Computed values

## InSe3Si (space group P-31m, #162)
HSE06 results
calculated min. direct gap: 2.11 eV
calculated band-gap energy (incl. SOC): 1.62 eV

## Cl4Cs2Ti (space group C2/c, #15)
r2SCAN+U results
calculated min. direct gap: 2.08 eV
calculated band-gap energy (incl. SOC): 2.04 eV

## AsNdOZn (space group R-3m, #166)
HSE06 results
remark: 4f levels left out
calculated min. direct gap: 1.37 eV
calculated band-gap energy (incl. SOC): 1.13 eV
measured: AsNdOZn (P4/nmm): band gap 1.9 eV (optical), optical gap 1.9 eV (roughly, at an unstated temperature, by optical measurement)

## H2MgO4Sn (space group Pm, #6)
HSE06 results
calculated min. direct gap: 4.72 eV

## AsIn3Se6 (space group P-1, #2)
HSE06 results
calculated min. direct gap: 1.95 eV
calculated band-gap energy (incl. SOC): 1.40 eV

## lithium dihydrogen arsenate (LiH2AsO4) (space group C2/m, #12)
HSE06 results
calculated min. direct gap: 4.98 eV

## Mo2O11Ta2 (space group R-3m, #166)
HSE06 results
calculated min. direct gap: 4.04 eV
calculated band-gap energy (incl. SOC): 3.93 eV

## Ag2BeO4Si (space group Pca21, #29)
HSE06 results
calculated min. direct gap: 2.33 eV
calculated band-gap energy (incl. SOC): 2.31 eV
volumetric mass density: 5.87 g/cm³
energy relative to competing phases: 33 meV/atom

## O5RaSn2 (space group P21/c, #14)
HSE06 results
calculated min. direct gap: 4.01 eV
calculated band-gap energy (incl. SOC): 3.97 eV
volumetric mass density: 7.43 g/cm³
energy relative to competing phases: 7 meV/atom

## Rb3Mg3CH3Br8 (space group Ama2, #40)
HSE06 results
calculated min. direct gap: 4.56 eV
calculated band-gap energy (incl. SOC): 4.54 eV

## AcAs2Ga (space group Pnma, #62)
HSE06 results
calculated min. direct gap: 1.01 eV
volumetric mass density: 6.85 g/cm³

## titanium dioxide (TiO2) (space group C2/m, #12)
HSE06 results
calculated min. direct gap: 4.01 eV
measured: TiO2 (anatase, I41/amd): smallest direct gap 3.5 eV

## AlGeLaN4Sr (space group I-4, #82)
HSE06 results
calculated min. direct gap: 4.07 eV
calculated band-gap energy (incl. SOC): 3.85 eV
volumetric mass density: 5.63 g/cm³
energy relative to competing phases: 107 meV/atom

## GaAlTe2 (space group I4/mcm)
r2SCAN+rVV10 results
calculated min. direct gap: 0.49 eV

## Cu2Zn2Ge3I12 (space group P-1)
HSE06 results
calculated min. direct gap: 2.62 eV
calculated band-gap energy (incl. SOC): 2.37 eV

## Mg2O8Sn3 (space group P63mc, #186)
HSE06 results
calculated min. direct gap: 3.96 eV
calculated band-gap energy (incl. SOC): 3.96 eV